Computed values

Formula; Space group; System; Functional; Remark; Result; experiment
2H-tungsten diselenide; No. 194; -; vdW-DF-C09; -; volume 20.3 Å³ per atom; volume = 20.26 Å³/atom (diffraction)
V2CN; No. 123; ε_biax = -2.4% in the (110) plane, all other strains zero; DFT (r2SCAN); -; lowest optical phonon at the zone centre (negative if imaginary) 184.7 cm⁻¹; -
double perovskite Pb2ScSbO6; -; -; DFT (r2SCAN); -; theoretical band gap 3.25 eV; -
Zn3SSe2; No. 36; -3% (100) biaxial strain; DFT-PBEsol; -; electron effective mass 0.12 electron masses; -
CdPbS2; No. 160; -; DFT (r2SCAN); -; hole mass (harmonic mean over directions) 0.993 m_e; -
Sc2InGaO6; R3; +1% biaxial strain in the (0001) plane; hybrid DFT (HSE06); -; theoretical band gap 4.53 eV; -
Zn5Ge3O8; No. 8; using the Sn5Ge3O8 cell parameters; rVV10; -; "mean distance to the nearest neighbour 2.032 Å; mean distance from the Zn site to its 4 nearest neighbours 2.017 Å"; -
Sn6LaCa; No. 123; +1% (110) biaxial strain; DFT-PBEsol; -; "density of states within about 0.2 eV of the Fermi level 0.480 states/eV per atom; energy relative to the unstrained cell 1.933 meV/atom; mean in-plane stress, positive in tension 1.114 GPa"; -
lanthanum disilicide (LaSi2); No. 191; using the LaGa2 cell parameters; DFT-PBEsol; doubtful; lowest optical phonon at the zone centre (negative if imaginary) 92.51 cm⁻¹; -
CuV3O7; R-3; -; PBE+U; -; theoretical gap between filled and empty bands at the mesh's k-points, which can be wider than the band gap (0 if under 0.1 eV) 0.00 eV; -
cobalt(II) chloride (CoCl2); No. 164; -; rVV10; -; theoretical band gap 0.50 eV; CoCl2 (R-3m): optical gap = 3.35 eV (single crystal, charge-transfer absorption edge)
NbTaK2O6; No. 160; 4 GPa; HSE06@PBE; -; theoretical band gap 3.88 eV; KTa0.5Nb0.5O3 (alloy) at ambient pressure: band gap = 3.6 eV
Al2CoTi3C; No. 227; -; DFT-PBE; -; formation energy -0.64 eV per atom; -
wurtzite CdS; P63mc; on the lattice of HgS; DFT (LDA); -; hole mass (harmonic mean over directions) 0.275 m_e; unstrained CdS (wurtzite, P63mc): hole mass = 0.8 m_e
CsNa3V2F12; P-4m2; -; DFT (r2SCAN); -; magnetic moment 0.11 μB per atom; -
anhydrite (calcium sulfate); -; -2.4% (001) biaxial strain; DFT-PBEsol; -; "longest distance from Ca to its first shell of neighbours 2.451 Å; strain normal to the (001) plane 0.779 %"; -
α-PtO2; P-3m1; +3.6% biaxial strain in the (0001) plane; PBE0@PBE; -; theoretical smallest direct gap 3.757 eV; -
AlGaInN3; No. 8; -; MACE-MPA-0 (machine-learned potential); -; volume 12.5 Å³ per atom; -
ZrCrCN; No. 160; -1% (0001) biaxial strain; r²SCAN+rVV10; "not the ground state; doubtful"; "energy relative to the unstrained cell 3.983 meV/atom; mean in-plane stress, positive in tension -5.652 GPa"; -
ZrGeO4; Cmmm; -; DFT (LDA); -; theoretical smallest direct gap 1.025 eV; -
W2Mo2SeTe7; Pm; -; optB88-vdW; -; formation energy -0.15 eV per atom; -
HfTlAlBi2; P-4m2; -; DFT-PBEsol; -; volume 30.9 Å³ per atom; -
Mo2S2SeTe; No. 156; +3% (0001) biaxial strain; PBE+D3(BJ); -; lowest optical phonon at the zone centre (negative if imaginary) 32.11 cm⁻¹; -
ZrPtS2Se2; -; sheet, +4.5% uniaxial strain along a shortest lattice vector; DFT-PBEsol; doubtful; electron affinity 5.24 eV; -